Computed values

crystal & symmetry & system & method & remark & result & experimental value \\
\hline
tetragonal AgInO & #123 & pressure: 2.5 GPa & LDA & - & mean magnitude of the group velocity on the Fermi surface 5.013 10⁵ m/s & - \\
gamma′-Ni$_3$Ga & - & - & PBEsol & - & net magnetization 0.1 Bohr magnetons per atom & Ni3Ga (Pm-3m): saturation moment per atom 0.029 μB (doped with 0.1 at.% Fe; printed per Fe atom, magnetization) \\
trigonal Ga$_3$PAsSb & #156 & +1.5% isotropic strain within the (0001) plane & PET-OMat-S (machine-learned potential) & - & mean atomic volume 25 Å^3/atom & - \\
PbSb2Te4 & I-4m2 & - & MACE-MPA-0 (machine-learned potential) & - & E$_{form}$ -0.1 eV atom⁻¹ & - \\
Ta2SiGe3 & Amm2 & on the lattice of W2SiGe3 & PBE+SOC & - & mean density of states in a window of roughly ±0.2 eV centred on E$_F$ 0.260 states/eV per atom & - \\
TaNb2VN4 & R3m & - & PBEsol & - & mean density of states in a window of roughly ±0.2 eV centred on E$_F$ 0.603 states/eV per atom & - \\
rhombohedral ordered Mg$_{0.5}$Zn$_{0.5}$S & #166 & - & HSE06@PBE & - & theoretical electronic band gap 2.2 eV & - \\
fcc Ir & - & - & PBEsol & - & mean atomic volume 14 Å^3/atom & volume 14.15 Å³/atom (diffraction) \\
rhombohedral ordered Sc$_{0.4}$In$_{0.2}$Al$_{0.4}$N & #166 & +4.5% isotropic strain within the (0001) plane & PBEsol & - & mean atomic volume 11 Å^3/atom & - \\
trigonal HfZrSnSe$_6$ & #156 & at the lattice parameters of HfZrSnS$_6$ & optB88-vdW & - & mean density of states in a window of roughly ±0.2 eV centred on E$_F$ 0.119 states/eV per atom & - \\
cubic Ba$_2$AgSb & #225 & - & revPBE+D3(BJ) & without LO-TO splitting & ω$_{max}$(Γ) 104 cm⁻¹ & - \\
monoclinic ordered Sn$_{0.5}$Ge$_{0.5}$O$_2$ & #14 & +0.8% isotropic strain within the (001) plane & PBEsol & - & lowest zone-center optical phonon frequency (negative if imaginary) 58.01 cm⁻¹ & - \\
cubic Na$_2$ReCl$_6$ & #225 & - & r²SCAN & - & net magnetization 0.3 Bohr magnetons per atom & - \\
bixbyite Y$_2$O$_3$ & - & - & PBE & - & mean atomic volume 15 Å^3/atom & volume 14.91 Å³/atom (diffraction) \\
orthorhombic PtCu$_4$ & #71 & +2.4% isotropic strain within the (001) plane & MACE-MPA-0 (machine-learned potential) & - & mean atomic volume 13 Å^3/atom & - \\
Sr2LaMn3O9 & C2/m & - & PBE+U & - & net magnetization 0.7 Bohr magnetons per atom & - \\